First-principles data

compound; symmetry; case; method; remark; result; measured
InGa4Sb5; Imm2; -; r2SCANh; -; theoretical smallest direct gap 0.616 eV; -
delafossite LaCuO2; R-3m; +2% uniaxial strain along [11-20]; WC; -; theoretical smallest direct gap 2.381 eV; -
Ac2SeSBr2; P-4m2; -; PBEsol+SOC; -; theoretical smallest direct gap 2.996 eV; -
MgB2SiO6; R-3; -; r2SCAN50; -; theoretical smallest direct gap 11.89 eV; -
CdBe4SSe4; I-4m2; -; DFT-HSE06; -; theoretical smallest direct gap 3.195 eV; -
W4SeTe7; Cm; ε_[001] = +0.8%, uniaxial; DFT-HSE06; -; theoretical smallest direct gap 1.220 eV; -
ZnCd3S2Te2; Cm; -; DFT-HSE06; -; theoretical smallest direct gap 1.419 eV; -
KCdGaTe3; P1; -; TPSSh; -; theoretical smallest direct gap 1.114 eV; -
K2HOCl; P21/m; +2% uniaxial deformation along [001], cell otherwise fixed; PBEsol+D3; -; theoretical smallest direct gap 3.904 eV; -
HfPtSSe3; P3m1; -; HSE06+D3(BJ); -; theoretical smallest direct gap 1.716 eV; -
InAlN2; Pmn21; +1.6% uniaxial deformation along [010], cell otherwise fixed; DFT-HSE06; -; theoretical smallest direct gap 2.095 eV; Al0.5In0.5N (alloy, wurtzite, P63mc): optical gap 2.56 eV (film, sputtered on sapphire, degenerate n-type 10^20-10^21 cm-3, Burstein-Moss shifted)
Ge9Si; R3m; -; DFT (LDA); -; theoretical smallest direct gap 0.416 eV; -
PSeCl; P21/m; -; LDA (VWN); -; theoretical smallest direct gap 0.599 eV; -
KAlS2; I-4m2; -; DFT-PBEsol; -; theoretical smallest direct gap 2.809 eV; -
NaLiCdO2; P3m1; (11-20)-plane biaxial strain: -1.5%; DFT-r2SCAN; -; theoretical smallest direct gap 1.508 eV; -
Ba4MgTe5; I4/mmm; -; DFT-r2SCAN; -; theoretical smallest direct gap 1.638 eV; -
GaScInN3; P2/m; -; DFT-HSE06; -; theoretical smallest direct gap 1.698 eV; -
Be3ZnSeTe3; Pm; ε_biax = +2% in the (100) plane, all other strains zero; DFT-HSE06; -; "theoretical smallest direct gap 2.363 eV; energy relative to the unstrained cell 8.172 meV/atom; mean in-plane stress, positive in tension 2.773 GPa"; -
MgZnO2; P4/mmm; -; DD-r2SCANH; -; theoretical smallest direct gap 5.773 eV; MgZnO2 (alloy, P63mc): band gap 4.5 eV (film)
LiVOsPb; F-43m; -; DFT-HSE06; -; "theoretical smallest direct gap 1.254 eV; hole mass (harmonic mean over directions) 0.502 m_e"; -
InGa2BP4; R3m; (0001)-plane biaxial strain: -0.5%; DFT (LDA); doubtful: the gap is so narrow that the bands may be crossed or inverted; theoretical smallest direct gap 0.135 eV; -
K2Li2TiSe4; C222; fixed K2Li2TiTe4 cell; DFT-HSE06; -; theoretical smallest direct gap 3.054 eV; -
VPtGa; F-43m; -; B1WC; -; theoretical smallest direct gap 1.226 eV; -
fluorite-type SrCl2; Fm-3m; -1.6% uniaxial strain along [110]; GW (G₀W₀@r2SCAN); -; theoretical smallest direct gap 8.235 eV; unstrained SrCl2 (Fm-3m): band gap 7.5 eV